Computed values

crystal, space group, functional, B_0 [GPa], experiment
NiAuSn8, C222, DFT (LDA), 70, -
monoclinic Al5GaAs2P4, Pm, GFN1-xTB (tight binding), 69, -
orthorhombic ZnMgGeS4, Imma, MACE-MPA-0 (machine-learned potential), 67, -
MoCoSi, Pnma, MACE-MPA-0 (machine-learned potential), 269, -
Si2GeC, P-4m2, PET-OMat-S (machine-learned potential), 114, -
monoclinic Nb3TaP4, C2, DFT-PBEsol, 206, -
monoclinic Cd2As3P, C2, PET-OMat-S+D3(BJ) (machine-learned potential), 41, -
cubic Si4GeC3, P-43m, DFT-PBEsol, 162, -
cubic Al4AsP3, Pm-3m, DFT-PBEsol, 104, -
Nb2W3Mo2, Fmm2, MACE-MPA-0 (machine-learned potential), 288, -
rhombohedral ZrSrO2, R3m, MACE-MPA-0 (machine-learned potential), 97, -
trigonal Cd6SeS2Te3, P31m, DFT-PBE, 42, -
tetragonal AlGaRu2, P4/mmm, PET-OMAD-S (machine-learned potential), 207, -
rhombohedral In4Ga4As4Bi3Sb, R3m, DFT-PBEsol, 49, -
orthorhombic Ga2In2P3As, Cmm2, DFT-PBE, 63, -
trigonal In2PSb, P3m1, PET-OMAD-S (machine-learned potential), 50, -
monoclinic InAlB4N6, Cm, PET-MAD-S 1.6 (machine-learned potential), 175, -
trigonal NiCoFe, P3m1, DFT-PBEsol, 198, "NiCoFe (alloy, Fm-3m): bulk modulus 177 GPa (from single-crystal sound velocities)"
cubic Se3S, Im-3m, PET-OMat-S (machine-learned potential), 65, -
tetragonal Mg4TeSSe2, I-42m, DFT-PBEsol, 47, -
orthorhombic Nb2AsP, Imm2, PET-OMat-S (machine-learned potential), 172, -
trigonal SnBi2K2S6, P-31m, MACE-MPA-0 (machine-learned potential), 26, -
monoclinic BaPbSr2HF7, Pm, SevenNet-0 (machine-learned potential), 51, -
Ti2SO3, Amm2, SevenNet-l3i5 (machine-learned potential), 141, -
trigonal HfSiC2, P3m1, DFT-PBE, 167, -
orthorhombic TiZrSrBaO6, Pmmm, rigid-ion Morse (force field), 172, -
orthorhombic ZnRuB4, Pmm2, DFT-PBE, 210, -
PtNiGeSi, P21/m, MACE-MPA-0 (machine-learned potential), 146, -
SnSiGe2O8, P2, DFT-PBEsol, 237, -
wurtzite SiGe, P6_3mc, PET-MAD-S 1.6 (machine-learned potential), 80, -
tetragonal CuAgCo2, P4mm, MACE-MPA-0 (machine-learned potential), 123, -
rhombohedral Ga3AlAg4O8, R-3m, DFT-PBEsol, 160, -